- tetragonal Ba1 Ge2 Pd2 [#139]: r2SCAN net magnetic moment μ 0.00 μ_B/atom
- Rh(100) homoepitaxy at 530 K and a deposition rate of 0.02 ML/s: PBE barriers and bonds in kinetic Monte Carlo log₁₀ of the island number density in cm⁻² 12.56, uncovered seed fraction at 1 ML 12.2 %
- tetragonal Ac1 Rh1 Ti1 [#129]: r2SCAN D_calc 8.77 g/cm3, formation energy ΔEcp relative to the most competing phases 111 meV/atom, atomization energy per atom 5.07 eV per atom, electronic density of states at the Fermi level N(EF) 1.13 per eV per atom
- trigonal zirconium phosphite [#147]: r2SCAN electronic part of the relative permittivity at the r²SCAN level 3.03
- (001) tetragonal Bi1 Ce2 N2 surface [#139]: r²SCAN+rVV10 work function Φ 5.04 eV
- monoclinic Cs1 O2 Rb1 Zn1 [#12]: r2SCAN E_f -1.41 eV per atom
- monoclinic diindium tritelluride [#9]: r2SCAN D_calc 5.46 g/cm3, formation energy ΔEcp relative to the most competing phases -6 meV/atom, atomization energy per atom 2.78 eV per atom; vs lab value: In2Te3 (F-43m): cohesive energy = 2.72 eV per atom (heats of formation); In2Te3 (β, F-43m): density = 5.73 g/cm³ (300 K)
- orthorhombic B1 Pd2 [#58]: PBE D_calc 9.59 g/cm3, formation energy ΔEcp relative to the most competing phases -32 meV/atom, atomization energy per atom 4.83 eV per atom, electronic density of states at the Fermi level N(EF) 0.29 per eV per atom; vs lab value: density = 9.93 g/cm³ (orthorhombic, theoretical density from lattice)
- triclinic Al1 H4 I1 Sr1 [#2]: PBEsol ΔSCF estimate, scaled to measurement estimated E_abs (Ce³⁺, lowest 4f→5d) 2.93 eV
- cubic Ba2 Bi3 La2 [#199]: PBE mean atomic volume 38.4 Å³/atom
- Ru3SiP [P3m1]: r2SCAN net magnetic moment μ 0.00 μ_B/atom
- monoclinic Cs4 F7 Li3 [#5]: r2SCAN mean atomic volume 20.2 Å³/atom
- monoclinic ordered HfNI0.5Br0.5 [#11]: r2SCAN electronic part of the relative permittivity at the r²SCAN level 5.59
- La3Hf5Be12 [R-3m]: r2SCAN net magnetic moment μ 0.03 μ_B/atom
- AmO [P63mc]: r2SCAN net magnetic moment μ 3.47 μ_B/atom
- rhombohedral K1 Pa4 Sb5 [#166]: PBE net magnetic moment μ 0.00 μ_B/atom
- Sr3CaTiO6 [R-3c]: the learned potential PET-MAD, at its own relaxed structure and not DFT's V0 (MLIP-relaxed structure) 14.28 Å³/atom, formation energy from a machine learning potential at its own optimized geometries -3.241 eV per atom, ML-potential decomposition energy (negative if stable, all structures relaxed with the same potential) 31 meV/atom
- orthorhombic Ga1 Ni1 Y1 [#62]: r2SCAN D_calc 6.75 g/cm3, formation energy ΔEcp relative to the most competing phases -30 meV/atom, atomization energy per atom 4.53 eV per atom, electronic density of states at the Fermi level N(EF) 0.60 per eV per atom
- LiNpO4 [Cmmm]: r2SCAN electronic part of the relative permittivity at the r²SCAN level 5.73
- SiO2 of zeolite framework type ATO at a temperature of 250 K and a pressure of 6 bar, 10% Kr/Ar feed: VASP (PBE-D3) selectivity 16.9
- Na3Sc2(PO4)3 [R32]: r2SCAN mean atomic volume 13.4 Å³/atom; vs lab value: Na3Sc2(PO4)3 (Cc): volume = 13.03 Å³/atom (diffraction)
- tetragonal lutetium oxide iodide [#129]: r²SCAN+D4 net magnetic moment μ 0.00 μ_B/atom
- H in W–20000 ppm Ta at 500 °C: PBE with harmonic transition-state theory and trapping log10 of the apparent diffusion coefficient in m²/s -8.143, log₁₀[Φ/(mol m⁻¹ s⁻¹ Pa^(−1/2))] -14.90
- tetragonal indium oxide bromide [#129]: r²SCAN+rVV10 mean atomic volume 24.3 Å³/atom